DFT results

| Crystal | Space group | Case | experiment | Functional | Remark | Result |
|---|---|---|---|---|---|---|
| α-caesium tin iodide | Pm-3m, cubic | uniaxial [111] strain of +2.4% | unstrained CsSnI3 (Pnma): volume 43.59 Å³/atom (300 K, diffraction) | MACE-MPA-0 (machine-learned potential) | - | volume 50.0 Å³ per atom |
| cubic disilver oxide | Pn-3m, cubic | - | formation enthalpy -31.05 kJ/mol (298.15 K) | DFT-LDA | doubtful: it includes the strain energy of another functional's geometry | formation energy -0.08 eV per atom |
| TaVO5 | Pm, monoclinic | pressure: 4.5 GPa | TaVO5 (Pnma) at ambient pressure: volume 16.19 Å³/atom (diffraction) | MACE-MPA-0 (machine-learned potential) | - | volume 12.6 Å³ per atom |
| L12 Ni3Fe | Pm-3m | - | saturation moment per atom 1.2 μB (Cu3Au type, ordered, approximate) | PW91 | - | magnetic moment 1.19 μB per atom |
| LiCaTiH6 | F-43m, cubic | - | - | PET-OMat-S (machine-learned potential) | - | lowest optical phonon at the zone centre (negative if imaginary) -422.9 cm⁻¹ |
| KLaTi2O6 | Fm-3m, cubic | - | - | r2SCAN meta-GGA | - | volume 11.9 Å³ per atom |
| ScCu2InO4 | P312 | - | - | HSE06 hybrid DFT | - | calculated smallest direct gap 2.632 eV |
| Ga3AlN2As2 | Cmm2, orthorhombic | +2% equibiaxial strain in (001) | - | PBEsol+SOC | doubtful | density of states within about 0.2 eV of the Fermi level 0.095 states/eV per atom |
| beta-dimagnesium silicide | - | - | highest zone-centre phonon 266.9 cm⁻¹ (300 K, infrared-active TO mode) | PET-OMAD-S (machine-learned potential) | without LO-TO splitting | highest zone-center phonon 279 cm⁻¹ |
| HfZr2TiSi4 | Pm, monoclinic | - | - | MACE-MPA-0 (machine-learned potential) | without LO-TO splitting | highest zone-center phonon 366 cm⁻¹ |
| Ti2NbVSi4 | Pmmm | +3% biaxial strain in the (001) plane | - | DFT (PBEsol) | - | volume 14.6 Å³ per atom |
| Ni2AsSb | Cm, monoclinic | - | - | revPBE | doubtful: it includes the strain energy of another functional's geometry | formation energy -0.13 eV per atom |
| AgCuCl2 | R3m, rhombohedral | - | - | DFT (PBE) | - | elastic constant C13 35.39 GPa; elastic constant C33 71.48 GPa; elastic constant C44 3.76 GPa |
| TaNbO5 | Pmc21 | -1.5% uniaxial strain along [010] | - | DFT (PBE) | - | energy relative to the unstrained cell 0.501 meV/atom; uniaxial stress, positive in tension -0.390 GPa |
| trichromium silicide | Pm-3n, cubic | - | volume 11.81 Å³/atom (diffraction) | DFT-LDA | - | volume 10.9 Å³ per atom |
| SiCO4 | P21 | - | - | DFT (PBEsol) | - | calculated band gap 6.25 eV |
| TiSi5N8 | R-3m, rhombohedral | - | - | GFN1-xTB (tight binding) | doubtful | electron effective mass 4.19 electron masses |
| B1 caesium iodide | - | +1% equibiaxial strain in (111) | - | PET-MAD-S 1.6+D3(BJ) (machine-learned potential) | - | energy relative to the unstrained cell 0.249 meV/atom; mean in-plane stress, positive in tension 0.088 GPa |
| Hf3Nb3C5 | Cm, monoclinic | -3% equibiaxial strain in (100) | - | MACE-MPA-0 (machine-learned potential) | - | energy relative to the unstrained cell 36.55 meV/atom; mean in-plane stress, positive in tension -15.88 GPa |
| Lu2Pt8GaSb | R3m, rhombohedral | - | - | DFT (PBEsol) | - | lattice constant a 5.288 Å; lattice constant c 26.19 Å; density 16.52 g/cm³; mean distance to the nearest neighbour 2.724 Å; shortest distance from Ga to its first shell of neighbours 2.721 Å; longest distance from Ga to its first shell of neighbours 2.721 Å |
| HgSTe4 | Pmmn | at 6 GPa | - | DFT (PBEsol) | - | volume 25.1 Å³ per atom |
| Y4AsO4Cl | P2/m, monoclinic | uniaxial [010] strain of -0.5% | - | DFT-LDA | - | electron effective mass 0.62 electron masses |
| B2 TiRu | - | - | - | DFT (PBE) | doubtful | mean Fermi velocity 6.295 10⁵ m/s |
| Na3LiZn2S4 | Imm2, orthorhombic | pressure: 20 GPa | - | DFT (PBEsol) | - | lattice constant a 3.594 Å; lattice constant b 7.745 Å; lattice constant c 10.40 Å; density 3.843 g/cm³; mean distance to the nearest neighbour 2.295 Å; shortest distance from Na to its first shell of neighbours 2.400 Å |